crystal; symmetry; case; expt.; method; remark; result
HgTe; F-43m; -; longitudinal speed of sound = 2.76 km/s (298 K), Debye temperature = 141 K (from elastic constants, from ultrasonic elastic constants); r2SCAN+rVV10; -; "longitudinal acoustic velocity (polycrystalline average) 2.786 km s⁻¹; transverse sound velocity vt of the polycrystalline aggregate 1.309 km s⁻¹; Debye temperature ΘD from the average sound velocity 134.2 K"
Cd2Mn3O8; C2/m; (010) biaxial strain, ε∥ = +3%, ε⊥ = 0; -; DFT (LDA); -; magnetic moment 0.69 μB/atom
ordered Ta0.5Nb0.5P; Pmm2; Pmm2 configuration, 25% heteroatomic pairs; -; RPBE; -; electronic DOS in a window of about ±0.4 eV centered on the Fermi energy 0.225 states/eV per atom
AsLi; P4/mmm; -; -; PET-OMAD-S (machine-learned potential); -; bulk modulus B0 59 GPa
SeTe2Zn3; I-4m2; -; -; DFT (PBE); -; electron effective mass 0.09 m_e
chalcopyrite CuGaSe2; I-42d; +0.5% uniaxial strain along [001]; unstrained CuGaSe2 (I-42d): band gap = 1.7 eV (experimental value quoted from Samanta); PBEsol+D3(BJ); -; calculated electronic band gap 0.34 eV
CuNiSe2; P3m1; -; -; PET-OMat-S (machine-learned potential); without LO-TO splitting; highest phonon wavenumber at q = 0 (without LO–TO splitting) 248 cm-1
FePd3; Pm-3m; cell parameters taken from Co3Fe; unstrained FePd3 (Cu3Au type, Pm-3m): saturation moment per atom = 1.1 μB (atomically ordered, low temperature); DFT (PBEsol); -; magnetic moment 0.92 μB/atom
Hg2PCl; P3m1; -; -; DFT (PBE); doubtful; mean carrier speed at the Fermi energy 3.692 10⁵ m/s
VHfTaSe6; P3m1; -1.5% biaxial strain in the (0001) plane; -; PBE+D3(BJ); -; "unit-cell parameter a 3.464 Å; unit-cell parameter c 18.12 Å; ρ_calc 7.801 g/cm^3; average nearest-neighbor distance ⟨dNN⟩ 2.577 Å; shortest Se–neighbor distance in the first coordination shell 2.504 Å; distance from selenium to the furthest atom in its first coordination sphere 2.629 Å"
NbO8Zr3; Pmmm; -; -; DFT (PBEsol); -; formation energy from the elements -3.19 eV/atom
GeO8Si2Zr; P2/m; +2% (100) biaxial strain; -; DFT (PBE); -; "distance from silicon to the furthest atom in its first coordination sphere 1.882 Å; strain component in the direction normal to (100) -1.994 %"